DFT results

In₃Sn (space group Cmmm), -1.5% biaxial strain in the (010) plane by revPBE -> density of states within about 0.2 eV of the Fermi level 0.451 states/eV per atom, mean Fermi velocity 9.779 10⁵ m/s
Ni3Si5Bi (space group P3m1) by DFT-PBEsol -> density of states within about 0.2 eV of the Fermi level 0.258 states/eV per atom
In₃GaSe₃S, free-standing 2D crystal by HSE06@PBE -> calculated band gap 2.6 eV
Co₄SnP (space group P6̄m2), at 4 GPa by DFT-PBE -> net magnetic moment 0.2 μB per atom
SnGeSi2O8 (space group C2/m) by DFT-PBEsol -> volume 9 Å³ per atom
CoNiSi4 (space group C2/m) by DFT (LDA) -> volume 12 Å³ per atom
GeSi₃O₈ (space group C2/m) by DFT-PBE -> volume 8 Å³ per atom
lead zirconate (space group Amm2) by WC -> calculated band gap 2.6 eV
B2 IrAl (space group Pm-3m) by DFT-PBEsol (remark: without LO-TO splitting) -> highest zone-center phonon frequency 298 cm⁻¹
HfMoSe3Te (space group P3m1), +3.38% shear strain between [11-20] and [0001] by optB88-vdW -> density of states within about 0.2 eV of the Fermi level 0.309 states/eV per atom, energy relative to the unstrained cell 0.567 meV/atom, shear stress 0.215 GPa
NaInO2 (space group R-3m) by revPBE+D3 -> volume 13 Å³ per atom
VOF3 (space group Pnc2) by DFT-r2SCAN -> calculated band gap 2.4 eV
tetragonal perovskite strontium zirconate, -0.8% uniaxial strain along [001] by DFT-PBE -> lattice constant a 5.828 Å, lattice constant c 8.336 Å, density 5.321 g/cm³, mean distance to the nearest neighbour 2.204 Å, shortest distance from Sr to its first shell of neighbours 2.626 Å, longest distance from Sr to its first shell of neighbours 2.914 Å [observed: unstrained SrZrO3 (tetragonal perovskite, I4/mcm): density = 5.3 g/cm³ (1173 K, theoretical density); unstrained SrZrO3 (tetragonal, I4/mcm): a = 5.85, c = 8.295 Å (high-temperature form, above 900 C)]
W₃MoS₆Te₂ (space group Pm) by r2SCAN+D3(BJ) -> lattice constant a 5.607 Å, lattice constant b 3.259 Å, lattice constant c 13.14 Å, density 7.579 g/cm³, mean distance to the nearest neighbour 2.450 Å, β of the conventional cell 92.27 °
InGaSe₂ (space group R3m), +1.5% uniaxial strain along [1-100] by rev-vdW-DF2 (remark: without LO-TO splitting) -> highest zone-center phonon frequency 254 cm⁻¹
Sn2VSe3Te3 (space group P3m1) by DFT (LDA) -> density of states within about 0.2 eV of the Fermi level 0.868 states/eV per atom, largest spin moment on one atom 0.001 μB, spin polarisation near the Fermi level 42.83 %
tetrataenite (NiFe) by DFT-PBE -> density of states within about 0.2 eV of the Fermi level 0.632 states/eV per atom, mean Fermi velocity 4.603 10⁵ m/s, spin polarisation near the Fermi level -45.12 %, largest spin moment on one atom 2.649 μB [observed: Fe0.5Ni0.5 (alloy, Fm-3m): ordered moment = 2.54 μB (single crystal, for Fe, 300 K, disordered, neutron scattering)]
L12 Fe3Ga (space group Pm-3m) by MACE-MPA-0 (machine-learned potential) -> formation energy -0.1 eV per atom
In₃Ga₂AlAs₆ (space group P3m1) by DFT-PBEsol -> volume 25 Å³ per atom
HgZnGaBi₂ (space group P2/m) by PET-OMat-S (machine-learned potential) -> volume 29 Å³ per atom
RuCo (space group Cmmm) by DFT-r2SCAN (remark: doubtful: it includes the strain energy of another functional's geometry) -> formation energy 0.3 eV per atom
rock-salt TiC (space group Fm-3m), at 5 GPa by DFT-PBE -> volume 10 Å³ per atom [observed: TiC (Fm-3m) at ambient pressure: volume = 10.13 Å³/atom (diffraction)]
In₅GaSbAs₅ (space group Cm) by MACE-MPA-0 (machine-learned potential) -> volume 30 Å³ per atom
Fe3Co3Si2 (space group R3m), -3% biaxial strain in the (0001) plane by DFT-PBEsol (remark: doubtful) -> density of states within about 0.2 eV of the Fermi level 0.513 states/eV per atom, spin polarisation near the Fermi level -15.84 %
AuCu₂I₃ (space group P3m1) by DFT-PBEsol -> volume 29 Å³ per atom
RbAgCuBr₄ (space group P4₂/mmc) by DFT-r2SCAN -> density of states within about 0.4 eV of the Fermi level 0.192 states/eV per atom, energy relative to the I-4m2 order 0.534 meV/atom
lithium hexafluoromanganate(IV) (space group P3̄1c) by CHGNet 0.3.0 (machine-learned potential) -> volume 11 Å³ per atom [observed: Li2MnF6 (P-3m1): volume = 10.44 Å³/atom (diffraction)]
InGaScAlO₆ (space group Cm), at 2.5 GPa by mBJ -> calculated smallest direct gap 4.852 eV
SnPb₂S₃ (space group I4/mmm), +1.5% uniaxial strain along [001] by DFT-PBE -> mean transverse strain -0.165 %
lithium metaarsenite (space group P4mm), on the lattice of LiSbO2 by PBE+D3(BJ) -> lowest optical phonon at the zone centre (negative if imaginary) -300.2 cm⁻¹, mean electronic relative permittivity 6.937, long-wavelength refractive index (mean over directions) 2.634
InBN₂ (space group I4̄2d) by DFT-r2SCAN -> calculated smallest direct gap 2.121 eV
Pb4SSe3 (space group R-3m), -1% uniaxial strain along [11-20] by DFT-PBEsol -> lattice constant c 42.10 Å, density 8.254 g/cm³, mean distance to the nearest neighbour 3.010 Å, shortest distance from S to its first shell of neighbours 2.961 Å, longest distance from S to its first shell of neighbours 2.973 Å, mean transverse strain 0.325 %